Computed values

MgHgZnTe₃ (Imm2), uniaxial [010] strain of +1% by PBEsol => volume per atom 32 Å³ per atom
rock-salt SrSe (Fm-3m) by r2SCAN => volume per atom 31 Å³ per atom; vs expt.: volume = 30.23 Å³/atom (diffraction)
gamma-silicon nitride (Fd3̄m), under an applied pressure of 20 GPa by PBEsol+D3(BJ) => volume per atom 8 Å³ per atom; vs expt.: Si3N4 (P63/m) at ambient pressure: volume = 10.40 Å³/atom (295 K, diffraction)
Th2N2Te (I4/mmm) by LDA => volume per atom 21 Å³ per atom; vs expt.: volume = 21.81 Å³/atom (diffraction)
In₄NP₂As (Amm2), under an applied pressure of 8 GPa by PBEsol => volume per atom 21 Å³ per atom
Pb₂HgSn₂Te₅ (P4mm) by r2SCAN => volume per atom 32 Å³ per atom
ordered ZnS₀.₂₅Se₀.₂₅Te₀.₅ (P4̄2m) by PBEsol => volume per atom 24 Å³ per atom
CuAl3 (P4/mmm) by EAM (force field) => volume per atom 16 Å³ per atom